Computed values

crystal; space group; case; theory; calculated direct band gap [eV]; experiment
Cs2TlVSe4; I-42m; at 0.5 GPa; DD-r2SCANH; 2.970; -
Cs2ZrSe3; Cmcm; -; DFT (LDA); 1.311; -
ordered CuIn₀.₅Ga₀.₅Te₂; I4̄; -; HISS; 1.517; CuIn0.5Ga0.5Te2 (alloy, I-42d): band gap = 1.27 eV (film, optical absorption)
Ag2CdSnSTe3; Cm; -3% uniaxial strain along [010], other dimensions held; GW (G₀W₀@r2SCAN); 0.639; -